DFT results

According to MACE-MPA-0 (machine-learned potential), Co$_{4}$Pd (R$\bar{3}$m, rhombohedral) (remark: without LO-TO splitting) has an ω$_{max}$(Γ) of 232 1/cm.

According to PET-OMAD-S (machine-learned potential), TiGeSe (P4/nmm, tetragonal) has a Hill-averaged shear modulus G$_{H}$ of 68.81 GPa, a modulus of elasticity (Hill average) of 171.1 GPa, an elastic stiffness c11 of 190.1 GPa, an elastic stiffness c12 of 88.38 GPa, an elastic stiffness c13 of 65.95 GPa and an elastic stiffness c33 of 181.2 GPa.

According to DFT-LDA, Mg4Ag2Au4InPb (P2/m) has a calculated band gap of 0.00 eV.

At the BEEF-vdW level, TaPt$_{2}$S$_{4}$Te$_{2}$ (C2/m, monoclinic) (+3% isotropic strain within the (001) plane) shows a density of states within about 0.2 eV of the Fermi energy of 0.555 states/eV per atom.

In the lab, Mo6Co7 (R-3m) at ambient pressure shows a volume of 12.90 Å³/atom (diffraction). At the EAM (force field) level, Mo$_{6}$Co$_{7}$ mu phase (at a pressure of 1.5 GPa) shows a volume of 13.5 Å^3/atom.

At the SCAN level, WMn$_{2}$Ge (P4/mmm, tetragonal) (+0.75% isotropic strain within the (001) plane) shows a reflectance (589 nm) of 62.59 %, a 589 nm refractive index of 5.061, an imaginary refractive index (589 nm) of 4.168, a 193 nm refractive index of 1.659 and an imaginary refractive index (193 nm) of 3.150.

At the SevenNet-0 (machine-learned potential) level, CaBiAsO6 (P312) shows a bulk modulus B of 94 GPa.

At the HSE level, BaMgZn2 (R3m) (+2% uniaxial strain along [0001], other dimensions held) shows a calculated band gap of 0.00 eV.

According to GGA-PBEsol, Li$_{2}$SnI$_{4}$ (P$\bar{1}$, triclinic) (ordered P$\bar{1}$ structure) has a volume of 32.2 Å^3/atom.

According to evGW@r²SCAN, C$_{13}$H$_{11}$Br$_{2}$N$_{2}$Sb (Cm, monoclinic) has a calculated E$_{g}$^dir of 4.939 eV.

At the GGA-PBEsol level, Zr$_{2}$CrWTa$_{4}$C$_{8}$ (P$\bar{1}$, triclinic) shows a volume of 11.0 Å^3/atom.

At the DFT-LDA level, Rh$_{3}$Ni$_{3}$Ru$_{2}$Al$_{8}$ (P4/mmm, tetragonal) (biaxially strained by +1% in the (001) plane, cell otherwise fixed) shows a density of states within about 0.4 eV of the Fermi energy of 0.357 states/eV per atom.